Simulation summary

1. orthorhombic BiSBr in Pmmn: HSE06+D3 formation energy -0.5 eV/atom; vs observed: BiSBr (Pnma): formation enthalpy = -168.2 kJ/mol (powder, 298 K, decomposition pressure measurements)
2. monoclinic BaSbS₂F in Pc: r2SCAN, static, by perturbation theory powder-averaged static d 19.55 pm/V, largest static d for like polarisations 37.24 pm/V
3. tetragonal YbNiBC in P4/nmm: r²SCAN calculated band gap 0.0 eV
4. cubic lithium scandium rhodium germanide LiScRhGe in F-43m: PBEsol with the coupling to phonons Sommerfeld coefficient γ 9.96 mJ/(mol K²)
5. orthorhombic NaOH: r2SCAN, of the electrons alone, at long wavelengths birefringence 0.031, refractive index 1.500; vs observed: refractive index = 1.47 (orthorhombic, at 589 nm, middle principal value)
6. rhombohedral lead antimonide Pb₃Sb₂ in R-3m: GGA-PBEsol coherence length without defects 500 nm, product of λ and the phonons' mean square energy 29 meV², spread of the superconducting gap over the Fermi surface 57 %, London penetration depth without defects 84 nm, logarithmic mean energy of the phonons that couple 4.1 meV
7. orthorhombic RhAsS in Pmn2₁: r2SCAN+rVV10 net magnetic moment 0.0 μB/atom
8. hexagonal Sr₂PdSiC₆ in P-6m2: GGA-PBEsol volume 15 Å³/atom
9. tetragonal mercury hafnium fluoride HgHfF₆ in I4/m: r²SCAN density 5.39 g/cm³, energy above competing phases 50 meV/atom, cohesive energy 4.61 eV/atom
10. tetragonal intermetallic LiMgIn in I4mm: r²SCAN density 3.94 g/cm³, energy above competing phases 35 meV/atom, cohesive energy 2.13 eV/atom, states at Fermi level 0.26 per eV per atom
11. hexagonal tantalum gallium boride Ta₃GaB₄ in P-6m2: r²SCAN formation energy -0.7 eV/atom
12. CaCd2As2 in P-3m1: r²SCAN electronic permittivity by r2SCAN 11.54